zinc-blende InSb, biaxial ε<sub>∥</sub> = +1.5%, (111) plane / PBEsol (remark: without LO-TO splitting) / highest zone-center phonon frequency: 171 cm⁻¹ [measured: unstrained InSb (zinc blende, F-43m): highest zone-centre phonon 180 cm⁻¹ (Raman spectroscopy)]
Zn<sub>4</sub>Se<sub>3</sub>Te in No. 160 / HSE06 / calculated smallest direct gap: 1.493 eV
Ba<sub>2</sub>Sr<sub>2</sub>CaO<sub>5</sub> in No. 8 / rigid-ion Morse (force field) / shear modulus (Hill average): 37.50 GPa / Young's modulus (Hill average): 95.60 GPa / highest zone-centre vibration of the computed cell: 438.2 cm⁻¹ / Poisson's ratio (Hill average): 0.275 / longitudinal speed of sound in a polycrystal: 4.763 km/s / transverse speed of sound in a polycrystal: 2.655 km/s
B2NP in P-4m2, -2% biaxial strain in the (001) plane / PET-OMat-S (machine-learned potential) / volume: 8.5 Å³ per atom
Ag<sub>2</sub>ZnSiS<sub>2</sub>Te<sub>2</sub> in No. 5 / PBEsol / formation energy: -0.28 eV per atom
Ca<sub>2</sub>SiGeO<sub>6</sub> in No. 225 / r2SCAN+D3(BJ) / volume: 9.6 Å³ per atom
KSnSb in R3m / SCAN / calculated band gap: 0.39 eV [measured: KSnSb (P63mc): band gap 0.54 eV (powder, diffuse reflectance)]
BaLaIr<sub>2</sub>Ge<sub>2</sub> in No. 99 / PET-OMAD-S (machine-learned potential) / lowest optical phonon at the zone centre (negative if imaginary): 83.84 cm⁻¹
Ge<sub>5</sub>Si in No. 119, biaxial ε<sub>∥</sub> = +1.6%, (001) plane / HSE06 / lattice constant a: 4.043 Å / lattice constant c: 16.72 Å / density: 4.755 g/cm³ / mean distance to the nearest neighbour: 2.448 Å / shortest distance from Ge to its first shell of neighbours: 2.431 Å / longest distance from Ge to its first shell of neighbours: 2.469 Å
Hf<sub>3</sub>MoSi<sub>2</sub> in No. 65 / r2SCAN+SOC (remark: doubtful: it includes the strain energy of another functional's geometry) / formation energy: -0.48 eV per atom
CaTaGe in No. 129 / r²SCAN / resistivity times mean free path, ρλ (along c): 54.51 10⁻¹⁶ Ω m²
Ga<sub>3</sub>Al<sub>4</sub>As<sub>7</sub> in No. 160 / GFN1-xTB (tight binding) / volume: 22.7 Å³ per atom
TaGaP in P4/nmm / r2SCAN+SOC / volume: 15.8 Å³ per atom
MgAl2O4 in Cmcm, +1% uniaxial strain along [001], other dimensions held / HSE06 / calculated band gap: 6.98 eV
monoclinic RbNaSb₂S₄ in C2 / PBEsol / calculated smallest direct gap: 1.408 eV
InGa<sub>3</sub>P<sub>3</sub>As in No. 160 / HSE06 / formation energy: -0.42 eV per atom